{"formula": "BAl2N3", "sg": "No. 36", "xc": "r²SCAN-L", "calculated direct gap Eg,dir [eV]": 5.248}
{"formula": "InSbTe3", "sg": "No. 11", "xc": "PBE0", "remark": "doubtful", "calculated direct gap Eg,dir [eV]": 1.502}
{"formula": "HfTi2S5Se", "sg": "No. 156", "case": "cell parameters taken from HfZr2S5Se", "xc": "DFT (LDA)", "remark": "doubtful: the gap is so narrow that the bands may be crossed or inverted", "calculated direct gap Eg,dir [eV]": 0.056}
{"formula": "ordered CaSe0.25Te0.75", "sg": "No. 65", "case": "ε_[010] = -1.5%, uniaxial", "xc": "DFT (PBEsol)", "calculated direct gap Eg,dir [eV]": 1.312}
{"formula": "GeSiN2O", "sg": "No. 8", "xc": "DFT (r2SCAN)", "calculated direct gap Eg,dir [eV]": 4.545}
{"formula": "wurtzite MgTe", "case": "[11-20], [1-100] shear strain component = +1.5%", "observed": "unstrained MgTe (β, wurtzite, P63mc): band gap 3.49 eV (direct)", "xc": "mTASK", "calculated direct gap Eg,dir [eV]": 5.364}
{"formula": "ZrAuGa", "sg": "No. 216", "case": "ε_[001] = +1.5%, uniaxial", "xc": "r²SCAN+rVV10", "calculated direct gap Eg,dir [eV]": 0.803}
{"formula": "tetragonal SrC2", "sg": "No. 139", "case": "under biaxial strain of -4.5% in the (001) plane, other dimensions fixed", "xc": "HLE17", "calculated direct gap Eg,dir [eV]": 3.219}
{"formula": "Pb2CdSn3Se6", "sg": "No. 12", "xc": "r²SCAN0", "calculated direct gap Eg,dir [eV]": 1.507}
{"formula": "Li2YO6I", "sg": "No. 148", "case": "pressurized to 16 GPa", "xc": "hybrid DFT (HSE06)", "calculated direct gap Eg,dir [eV]": 5.672}
{"formula": "orthorhombic GeSe", "observed": "smallest direct gap 1.15 eV (single crystal, room-temperature absorption)", "xc": "rVV10", "calculated direct gap Eg,dir [eV]": 0.912}
{"formula": "SrO2", "sg": "Cmcm", "xc": "r²SCAN0", "calculated direct gap Eg,dir [eV]": 5.831}
{"formula": "ordered In0.25Al0.75Sb", "sg": "No. 215", "case": "pressurized to 2 GPa", "xc": "mBEEF", "calculated direct gap Eg,dir [eV]": 1.263}
{"formula": "BaSb", "sg": "P-62m", "xc": "M05-2X", "calculated direct gap Eg,dir [eV]": 3.466}
{"formula": "thortveitite-type Sc2Si2O7", "case": "+1.2% (001) biaxial strain", "xc": "optB88-vdW", "calculated direct gap Eg,dir [eV]": 4.531}
{"formula": "ordered Cd0.4Zn0.6Se0.8Te0.2", "sg": "No. 160", "xc": "r²SCANh", "calculated direct gap Eg,dir [eV]": 0.843}
{"formula": "Sr3CaBr8", "sg": "I4/mmm", "xc": "GW (G0W0@r²SCAN)", "calculated direct gap Eg,dir [eV]": 6.301}
{"formula": "Pb4GeSe2Te3", "sg": "No. 160", "xc": "hybrid DFT (HSE06)", "calculated direct gap Eg,dir [eV]": 0.844}
{"formula": "AlTaO4", "sg": "P2/c", "xc": "hybrid DFT (HSE06)", "calculated direct gap Eg,dir [eV]": 5.523}
{"formula": "β-BaZrP2O8", "xc": "rSCAN", "calculated direct gap Eg,dir [eV]": 4.708}
{"formula": "Cs2PbCl2At2", "sg": "No. 139", "xc": "hybrid DFT (HSE06)", "calculated direct gap Eg,dir [eV]": 3.111}
{"formula": "SrSnS2", "sg": "No. 8", "xc": "hybrid DFT (HSE06)", "calculated direct gap Eg,dir [eV]": 0.884, "direction-averaged hole mass mh (harmonic mean) [m₀]": 0.162}
{"formula": "Bi4Se3O4", "sg": "No. 38", "case": "-3.6% (010) biaxial strain", "xc": "hybrid DFT (HSE06)", "calculated direct gap Eg,dir [eV]": 1.809, "E(ε) − E(0) [meV/atom]": 20.42, "average of the two in-plane principal stresses (tension taken as positive) [GPa]": -4.818}
{"formula": "Mg2NCl", "sg": "No. 166", "xc": "AM05", "calculated direct gap Eg,dir [eV]": 2.381}